Within r²SCAN+D3(BJ), monoclinic In4S4TeSe (space group Cm, No. 8) is found to have a V/N of 24.6 Å³ per atom.

Within MACE-MPA-0 (machine-learned potential), B2 cobalt monosilicide is found to have a V/N of 10.4 Å³ per atom.

rhombohedral TlSbF6 (thallium(I) hexafluoroantimonate) (space group R-3, No. 148) was studied in TM, where its V/N equals 15.1 Å³ per atom.

Within PET-OMat-S+D3(BJ) (machine-learned potential), triclinic C12H4F4Cl2O2 (space group P-1, No. 2) (under 4 GPa) is found to have a V/N of 10.2 Å³ per atom.

tetragonal Ba2P2O5 (space group P4/mmm, No. 123) was studied in PET-OMat-S (machine-learned potential), where its V/N equals 14.3 Å³ per atom.

When unstrained TiTe2 (P-3m1) is measured, the volume is 26.76 Å³/atom (diffraction). 1T-titanium(IV) telluride (-2% equibiaxial strain in (11-20)) was studied in rVV10, where its V/N equals 27.3 Å³ per atom.

Zr2Nb4TaMoGe4 (space group I4mm) was studied in r²SCAN, where its V/N equals 17.6 Å³ per atom.

Within PBEsol, TiWRu3Co2Ni (space group I212121) (at 2 GPa) is found to have a V/N of 12.5 Å³ per atom.